DFT results

Formula; Space group; Theory; Average volume per atom [Å³ per atom]; experimental value
Sc2SbAs; R-3m; r²SCAN+rVV10; 22.6; -
cubic Nb₃Ag; Pm3̄n, no. 223; r²SCAN+rVV10; 17.7; -
tetragonal Tb₅BS₄; I4/m, no. 87; r²SCAN+rVV10; 20.9; -
monoclinic Fe₂Pt₂O₇; C2/c, no. 15; r²SCAN+U; 10.5; -
rhombohedral CsCl₃; R3̄m, no. 166; HSE06+D3; 31.0; -
orthorhombic MgZnSb₂; Pca2₁, no. 29; r2SCAN meta-GGA; 26.4; -
Cs4Pt3S5; R-3; r2SCAN meta-GGA; 31.0; -
Nb2SiTe4; P21/c; r²SCAN+rVV10; 25.8; -
Pt3Zn2Te; I4/mmm; r²SCAN+rVV10; 16.9; -
ScNiZnAl; F-43m; r2SCAN meta-GGA; 14.6; -
tetragonal SrHo₂PtO₅; P4/mbm, no. 127; r2SCAN meta-GGA; 13.3; -
cubic Na₄Li₈Sn₃P; Pm3̄m, no. 221; r2SCAN meta-GGA; 19.1; -
cubic NiCuBe₂; Fm3̄m, no. 225; r²SCAN+rVV10; 9.1; -
Tl2PbVO4; Pnma; r²SCAN+U; 20.7; -
monoclinic NaAuO₂; C2/m, no. 12; r2SCAN meta-GGA; 13.3; -
alpha-CdP₂; -; r²SCAN+rVV10; 23.1; volume = 23.07 Å³/atom (diffraction)